First-principles data

[r2SCAN+rVV10] ordered MgTe0.5Se0.5 (P4/mmm, #123): average volume per atom = 23.3 Å^3/atom
[DFT-r2SCAN] Ta3VW2 (P4/mmm, #123): average volume per atom = 16.5 Å^3/atom
[MACE-MPA-0 (machine-learned potential)] Cs4AcY3Te8 (C2/m, #12): average volume per atom = 41.9 Å^3/atom
[PET-OMat-S (machine-learned potential)] Ta4Rh5 (I4/mmm, #139): average volume per atom = 15.8 Å^3/atom
[SevenNet-l3i5 (machine-learned potential)] La2Sc4As2S (Cm, #8): average volume per atom = 24.2 Å^3/atom
[CHGNet 0.3.0 (machine-learned potential)] SrFe2ZrO6 (Pmn21) (remark: not the ground state): average volume per atom = 11.9 Å^3/atom
[rMS-RPBEl] Ti6AlCdP (P-62c, #190): average volume per atom = 16.9 Å^3/atom
[DFT-r2SCAN] SrHOBr (C2/m): average volume per atom = 20.8 Å^3/atom
[DFT-HSE06] Rb2InBiBr4Cl2 (P1): average volume per atom = 39.5 Å^3/atom
[r2SCAN+rVV10] MnPd2O6 (P-31m, #162): average volume per atom = 11.0 Å^3/atom
[r2SCAN+rVV10] Ga5BN6 (P-62m, #189): average volume per atom = 12.4 Å^3/atom
[SevenNet-l3i5 (machine-learned potential)] orthorhombic caesium dihydrogen arsenate: average volume per atom = 16.8 Å^3/atom; vs lab value: volume = 15.72 Å³/atom (diffraction)
[DFT-PBEsol] Ba3CaZn2N2Sb2 (Pm, #6): average volume per atom = 26.3 Å^3/atom
[DFT (LDA)] Sc2InF7 (Cmmm, #65): average volume per atom = 13.4 Å^3/atom
[rev-vdW-DF2] ZrW2MoSe3S5 (Pm, #6): average volume per atom = 19.9 Å^3/atom
[DFT-r2SCAN] La3BiS2 (P-3m1): average volume per atom = 29.0 Å^3/atom